Crystal	Symmetry	Case	Functional	Remark	Result	experiment
Ni2LiSi4	R-3m	-	DFT-r2SCAN	-	bulk modulus B 70 GPa	-
Li18Cd11Sn9SbHS39	P1	-	DFT-HSE06	-	calculated electronic band gap 2.69 eV	-
AlGaSe3	Cmc21	selenium-site vacancy	the study of a defect in HSE06 (with r2SCAN+rVV10's lattice and size correction)	-	E_C − E_D (HSE06) 1.75 eV; HSE06 energy separation between the deepest anion vacancy level and the nearer band edge 0.90 eV	-
ThCu2Bi6O8Br8	I4/mmm	-	HSE06+D3	-	V/N 19.5 Å³ per atom	-
CrLa2O6	C2/c	-	DFT-HSE06	-	calculated electronic band gap 3.29 eV	band gap = 2.39 eV (powder, diffuse reflectance absorption edge)
Ni3MnO4	I4/mmm	gap: HSE06, wavelength: 589, thickness: 500	r2SCAN+U with independent particles and HSE06's gap, where absorption reaches 1 per μm	by direct transitions alone, 0.56 eV above the indirect gap	optical absorption edge taken at α = 1 μm⁻¹ 3.41 eV	-
Sn2Ti5B8	P-6m2	-	DFT-r2SCAN	-	net magnetic moment μ 0.00 μB per atom	-
double perovskite WCaSr2O6	P21/c	-	DFT-HSE06	-	calculated electronic band gap 4.67 eV	band gap = 3.6 eV (powder, diffuse reflectance)
monoclinic GaTlS2	-	-	DFT-r2SCAN	-	shear modulus 12 GPa; Young's modulus 32 GPa	-
MoLa2O6(101) slab	I-42m	-	HSE06, as a correction to r2SCAN	about 0.5 eV more on a face of like energy	E_vac − E_C (HSE06) 1.53 eV; HSE06 ionisation potential (IP) 6.71 eV	-
ordered AlSb0.75As0.25	I-42m	-	r2SCAN+rVV10	-	volumetric mass density 4.15 g/cm³; energy relative to the most stable decomposition products 16 meV atom⁻¹; cohesive energy E_c 3.62 eV per atom	-
InIrRuHf	F-43m	-	DFT-r2SCAN	-	V/N 16.6 Å³ per atom	-
Ir2BeSi	Fm-3m	interstitial H	DFT-r2SCAN	-	single-atom hydrogen binding energy in the host -1.96 eV; relaxation volume Ω_rel of an interstitial hydrogen atom 4.7 Å^3; net cell magnetic moment change ΔM for one added H atom 0.00 μ_B	-
PaPrO4	I41/amd	-	DFT-r2SCAN	-	volumetric mass density 8.73 g/cm³; energy relative to the most stable decomposition products 29 meV atom⁻¹	-
In2Se3	Fddd	-	r2SCAN+rVV10	-	calculated E_g^dir 0.84 eV	In2Se3 (phase not stated): smallest direct gap = 1.42 eV (direct)
C1b SnAuMn(311) slab	-	-	DFT-r2SCAN	-	surface energy 1.08 J/m2	-